Simulation summary

DFT (r2SCAN) predicts that tetragonal BeCN2 in I-4m2, No. 119 has a r2SCAN high-frequency relative permittivity of 3.48.
DFT (r2SCAN) predicts that tetragonal BaHAt in P4/nmm, No. 129 has a r2SCAN high-frequency relative permittivity of 4.71.
DFT (r2SCAN) gives monoclinic calcium tetrafluoroborate in P2_1, No. 4 a r2SCAN high-frequency relative permittivity of 1.79.
DFT (r2SCAN) predicts that tetragonal SiB2O5 in I-4, No. 82 has a r2SCAN high-frequency relative permittivity of 1.58.
DFT (r2SCAN) predicts that rhombohedral potassium calcium trifluoride in R3c, No. 161 has a r2SCAN high-frequency relative permittivity of 2.02.
DFT (r2SCAN) gives Pb2ZnF6 in Fmm2 a r2SCAN high-frequency relative permittivity of 3.08.
DFT (r2SCAN) predicts that tetragonal LiLuMo2O8 in I-4, No. 82 has a r2SCAN high-frequency relative permittivity of 4.18.
DFT (r2SCAN) gives trigonal CsCu3S2 in P-3m1, No. 164 a r2SCAN high-frequency relative permittivity of 4.75.
DFT (r2SCAN) gives tetragonal RbCuC2 in P4_2/mmc, No. 131 a r2SCAN high-frequency relative permittivity of 3.61.
DFT (r2SCAN) predicts that rhombohedral CaHgO2 in R-3m, No. 166 has a r2SCAN high-frequency relative permittivity of 3.92.
As measured, CuI (F-43m) has an electronic permittivity of 5.5 (zincblende). DFT (r2SCAN) gives γ-copper monoiodide in F-43m, No. 216 a r2SCAN high-frequency relative permittivity of 5.76.
In experiments on LaTaO4 (monoclinic P21/c), the electronic permittivity is 4.63 (ceramic, 300 K, infrared reflectivity fit). DFT (r2SCAN) gives monoclinic lanthanum orthotantalate in P2/c, No. 13 a r2SCAN high-frequency relative permittivity of 4.33.
Experimentally, Bi2S3 (Pnma) has an electronic permittivity of 10.9 (orthorhombic). DFT (r2SCAN) gives bismuthinite (bismuth sulphide) a r2SCAN high-frequency relative permittivity of 10.94.
DFT (r2SCAN) predicts that orthorhombic Y(OH)F2·H2O in Pnma, No. 62 has a r2SCAN high-frequency relative permittivity of 2.63.
DFT (r2SCAN) gives tetragonal Sr2Si(CN2)4 in I-4, No. 82 a r2SCAN high-frequency relative permittivity of 3.01.
DFT (r2SCAN) predicts that rhombohedral K2As in R-3m, No. 166 has a r2SCAN high-frequency relative permittivity of 6.52.
DFT (r2SCAN) gives YLF (lithium yttrium tetrafluoride) a r2SCAN high-frequency relative permittivity of 2.24.
DFT (r2SCAN) gives MgTeO3·6H2O in R3 a r2SCAN high-frequency relative permittivity of 2.54.
DFT (r2SCAN) gives orthorhombic MgH(BH4) in Pbcm, No. 57 a r2SCAN high-frequency relative permittivity of 2.24.
DFT (r2SCAN) gives Rb2HfF6 in P-3m1 a r2SCAN high-frequency relative permittivity of 2.17.
DFT (r2SCAN) predicts that orthorhombic Si3O4F4 in P2_12_12_1, No. 19 has a r2SCAN high-frequency relative permittivity of 1.93.
Experimentally, LiNbO3 (R3c) has an electronic permittivity of 4.5 (single crystal, at 1060 nm, square of refractive index at 1.06 um). DFT (r2SCAN) predicts that ferroelectric lithium metaniobate has a r2SCAN high-frequency relative permittivity of 4.88.
DFT (r2SCAN) predicts that trigonal NaLiThN2 in P-3m1, No. 164 has a r2SCAN high-frequency relative permittivity of 6.10.
As measured, PbWO4 (I41/a) has an electronic permittivity of 4.3 (single crystal, in the basal plane, 293 K, infrared reflectivity oscillator fit). DFT (r2SCAN) predicts that scheelite-type lead tungsten oxide in I4_1/a, No. 88 has a r2SCAN high-frequency relative permittivity of 4.57.
DFT (r2SCAN) gives orthorhombic CsLu3O5 in Pnma, No. 62 a r2SCAN high-frequency relative permittivity of 3.66.
DFT (r2SCAN) predicts that monoclinic gallium orthoniobate in P2/c, No. 13 has a r2SCAN high-frequency relative permittivity of 5.03.
DFT (r2SCAN) gives MgZn2BeTe4 in I-4 a r2SCAN high-frequency relative permittivity of 6.83.
DFT (r2SCAN) predicts that cubic TlHgF3 in Pm-3m, No. 221 has a r2SCAN high-frequency relative permittivity of 3.45.
Measurements on InP (F-43m) find an electronic permittivity of 9.52 (single crystal, optical value extrapolated to zero energy). DFT (r2SCAN) predicts that indium monophosphide has a r2SCAN high-frequency relative permittivity of 9.73.
DFT (r2SCAN) predicts that rhombohedral AlSiSe3 in R-3, No. 148 has a r2SCAN high-frequency relative permittivity of 6.99.
DFT (r2SCAN) predicts that tetragonal BaHfN2 in P4/nmm, No. 129 has a r2SCAN high-frequency relative permittivity of 6.50.
DFT (r2SCAN) predicts that K2Cu2GeS4 in I222 has a r2SCAN high-frequency relative permittivity of 4.91.